We ran r2SCAN+D3(BJ) on HfSSe (P-3m1, No. 164) (remark: without LO-TO splitting) and found that its highest phonon wavenumber at q = 0 (without LO–TO splitting) is 321 cm-1.
When Ti2InS (R3m) is calculated with PET-MAD-S 1.6 (machine-learned potential) (remark: without LO-TO splitting), the highest phonon wavenumber at q = 0 (without LO–TO splitting) is 410 cm-1.
When LuAsO4 (I41/a) is calculated with r2SCAN+D3(BJ), the average high-frequency dielectric constant is 3.786, the long-wavelength index of refraction (isotropic average) is 1.946 and the birefringence (n_e − n_o) is -0.046.
When Zr2InN (P63/mmc, No. 194) ((11-20) in-plane biaxial strain of +1%) is calculated with DFT-PBEsol, the V/N is 17.3 Å3/atom.
We ran DFT-PBEsol on V3Al (P4/mmm, No. 123) and found that its V/N is 13.5 Å3/atom.
When Nb5Sn (P2/m, No. 10) is calculated with mTASK, the electronic density of states near the Fermi level (within about 0.4 eV) is 0.724 states/eV per atom.
We ran PET-OMat-S+D3(BJ) (machine-learned potential) on SnHfSSe3 (P3m1, No. 156) and found that its softest optical mode frequency at q = 0 (negative if unstable) is 26.56 cm-1.
We ran rev-vdW-DF2 on Nb2PtS4Se2 (P3m1, No. 156) and found that its V/N is 20.4 Å3/atom.
We ran PET-OMat-S (machine-learned potential) on SbAl3BAs5 (R3m) and found that its V/N is 23.3 Å3/atom.
When Al4GaN5 (Immm, No. 71) ((001) in-plane biaxial strain of -2.4%) is calculated with r2SCAN+D4, the softest optical mode frequency at q = 0 (negative if unstable) is 182.9 cm-1, the average high-frequency dielectric constant is 5.000 and the long-wavelength index of refraction (isotropic average) is 2.236.
When Ti3LiAl2 (Cmmm) is calculated with PET-OMAD-S (machine-learned potential), the compression modulus is 84 GPa.
When LaMoN3 (Pmc21, No. 26) (+0.8% uniaxial strain parallel to [010]) is calculated with DFT-PBEsol, the V/N is 12.8 Å3/atom.
When Hg6ZnS2Se5 (R3m, No. 160) ([0001]–[1-100] shear strain: +3.38%) is calculated with Stillinger-Weber (force field), the softest optical mode frequency at q = 0 (negative if unstable) is 19.92 cm-1.
We ran DFT-r2SCAN on Pt5In (P-62m, No. 189) ((0001) in-plane biaxial strain of +0.8%) and found that its calculated band gap E_g is 0.00 eV.
We ran PBEsol+D3(BJ) on RbKAu2C4 (I4/mmm, No. 139) (remark: doubtful: it includes the strain energy of another functional's geometry) and found that its E_f is 0.36 eV atom⁻¹.
We ran PET-OMat-S+D3(BJ) (machine-learned potential) on Mg2Cd3S3Te2 (R3m, No. 160) (+0.8% uniaxial strain parallel to [11-20]) and found that its V/N is 27.8 Å3/atom.
When Heusler TiPd2In is calculated with PET-OMat-S (machine-learned potential), the V/N is 16.8 Å3/atom.
When Cu3Ag (P-6m2, No. 187) is calculated with HISS, the V/N is 13.7 Å3/atom.
When columbium (Fddd, No. 70) ((010) in-plane biaxial strain of +1.5%) is calculated with DFT-PBEsol, the V/N is 18.0 Å3/atom. Experimentally, unstrained Nb (Im-3m) has a volume of 18.56 Å³/atom (diffraction).
When Sn2Se2S (Pm) is calculated with r2SCAN+rVV10, the V/N is 25.1 Å3/atom.
We ran DFT-PBEsol on ScAgCr2O8 (I-4m2, No. 119) and found that its compression modulus is 112 GPa.
When YNiAuZn (R3m, No. 160) is calculated with DFT (LDA), the electronic density of states near the Fermi level (within about 0.2 eV) is 0.563 states/eV per atom and the average Fermi velocity is 5.274 10⁵ m/s.
We ran MACE-MPA-0 (machine-learned potential) on Rb2Ag2SeTe (P-6m2, No. 187) and found that its softest optical mode frequency at q = 0 (negative if unstable) is 32.19 cm-1.
When MoVSi2 (P2/m, No. 10) is calculated with DFT-r2SCAN, the E_f is -0.16 eV atom⁻¹.